Simulation summary

Compound  Space group  Case  experimental value  Functional  Remark  Result
cubic Na4H3F  No. 221  -  -  r²SCAN+D3(BJ)  -  K0 32 GPa
HfS2  -  neutral point defect Vac(Hf) in a sheet, 36-atom cell, Hf-rich  -  SevenNet-0 (machine-learned potential)  -  formation energy 8.03 eV
YS  -  (001) film, about 11 Å thick  -  PBEsol  -  a-axis lattice constant 3.855 Å; nearest-neighbor distance averaged over all atoms 2.689 Å; out-of-plane distance between the outermost atoms 8.557 Å
monoclinic NbTa3As6P2  No. 8  -  -  r²SCAN  doubtful: it includes the strain energy of another functional's geometry  E_form -0.60 eV per atom
Ga4Na  -  (100) slab, about 8 Å thick  -  PBEsol  doubtful  mean density of states in a window of roughly ±0.2 eV centred on EF 0.423 states/eV per atom
tetragonal Ni2ScSi2  No. 139  (1 0 0) surface, 5.7 Å film  -  r²SCAN  doubtful: it includes the strain energy of another functional's geometry  γ_surf 2.07 J m⁻²
cubic MoRe3O12  No. 229  neutral point defect Vac(O) (next to 1 Mo and 1 Re), 32-atom cell  -  LDA  -  average displacement of first-nearest-neighbor atoms away from the defect site 0.079 Å; maximum atomic displacement in the host lattice 0.088 Å
CuPt-ordered GaAlAs2  R3m  (11-20) surface, 6.1 Å film  -  PBE  -  electron affinity 4.84 eV
monoclinic NbYO4  No. 4  (0 0 1) surface, 15.8 Å film  -  PBE  -  ionization potential (IP) 3.51 eV
BC8 Ge  -  -  Ge (Fd-3m): volume = 22.64 Å³/atom (298 K, diffraction)  PBE  -  atomic volume 22.0 Å^3/atom
NiClI  R3m  -  -  PET-OMat-S+D3(BJ) (machine-learned potential)  -  E_form -0.60 eV per atom
hcp Cd  -  (0001) surface, 15.9 Å film  -  r²SCAN  -  mean density of states in a window of roughly ±0.2 eV centred on EF 0.204 states/eV per atom
tetragonal ordered SrSe0.5S0.5  No. 123  (1 1 0) surface, 12.4 Å film  -  r²SCAN  -  γ_surf 0.42 J m⁻²
T′-CuLa2O4  No. 139  (1 0 0) surface, 6.0 Å film  -  PBE  -  E_vac − EF 4.30 eV
cubic CdCsBr3  -  point defect Au(Cd), 25% Au  undoped CdCsBr3 (P63/mmc): optical gap = 4.1 eV (experimental value quoted from earlier work)  HSE06  doubtful  calculated largest eigenvalue gap in the neighborhood of the Fermi level 0.835 eV
AlN  -  sheet  -  PBEsol  -  electron affinity 2.45 eV
alpha-PbF2  No. 62  (0 1 0) surface, 7.7 Å film  -  r²SCAN  -  ionization potential (IP) 6.85 eV
spinel Ge3N4  -  neutral point defect Vac(Ge) (4-fold site), 28-atom cell  -  HSE06@PBE  -  calculated largest eigenvalue gap in the neighborhood of the Fermi level 1.440 eV; calculated electronic gap between occupied and empty levels 1.155 eV
orthorhombic Cd3SeTe2  No. 44  (0 1 0) surface, 20.2 Å film  -  HSE06@PBE  -  electron affinity 4.20 eV
monoclinic SnSiS2Se2  No. 5  -  -  HSE06  -  calculated largest eigenvalue gap in the neighborhood of the Fermi level 2.606 eV; calculated electronic gap between occupied and empty levels 2.606 eV
tetragonal Li2AgNaS2  No. 115  -  -  PBEsol+D3(BJ)  doubtful: it includes the strain energy of another functional's geometry  mixing energy relative to NaLiS and AgLiS in the F-43m structure 7.759 meV per atom
cubic PdSe2  No. 205  (0 0 1) surface, 9.4 Å film  PdSe2 (puckered pentagonal layered, Pbca): work function = 4.88 eV (film, 20 layers, Kelvin probe force microscopy)  rev-vdW-DF2  -  E_vac − EF 5.01 eV
B2 NiMn  Pm-3m  (110) surface, 8.1 Å film  -  PBEsol  -  total magnetic moment per atom 2.14 μB per atom
monoclinic ZnMgSi2O6  No. 8  -  -  PBEsol  -  average electron effective mass 0.38 m₀